Calculated properties

* LaBiRuAlO6 (R3): BEEF-vdW volume per atom 12.1 Å³ per atom
* SrMg4Sc (F-43m): DFT-r2SCAN volume per atom 27.0 Å³ per atom
* BaMgOS (P63mc): SevenNet-l3i5 (machine-learned potential) volume per atom 23.2 Å³ per atom
* NiCu3 (I4/mmm): AM05 volume per atom 10.9 Å³ per atom
* Ag3Cu (P63/mmc): DFT (LDA) volume per atom 14.9 Å³ per atom
* Ba2Ga3Si (P6/mmm), -2% biaxial strain in the (11-20) plane: PET-OMat-S (machine-learned potential) volume per atom 27.5 Å³ per atom
* Rb3K3OSe2 (Fmm2): BEEF-vdW volume per atom 34.0 Å³ per atom
* Mg2ZnBN3 (P63/mmc): rSCAN volume per atom 12.0 Å³ per atom
* In3Al2N3P2 (R3m): DFT-HSE06 volume per atom 17.0 Å³ per atom
* Ca2Pd4SiGeAs2 (Amm2): HISS volume per atom 18.3 Å³ per atom
* rhombohedral Ba2BiSbO6: r2SCAN+D3(BJ)-ATM volume per atom 15.6 Å³ per atom; vs experiment: volume = 15.66 Å³/atom (diffraction)
* CaNiAuSi2 (I-4m2): MS-B86bl volume per atom 17.1 Å³ per atom
* Ba2TiSnS6 (Fm-3m): DFT-r2SCAN volume per atom 23.9 Å³ per atom
* LaNi3Cu2 (P6/mmm), -1.2% biaxial strain in the (0001) plane: r2SCAN+SOC volume per atom 14.2 Å³ per atom
* MgZn2S3 (I-4m2): DFT-r2SCAN volume per atom 20.5 Å³ per atom
* InAl3Ga3P4Sb3 (Cm), +3% biaxial strain in the (001) plane: DFT-HSE06 volume per atom 25.4 Å³ per atom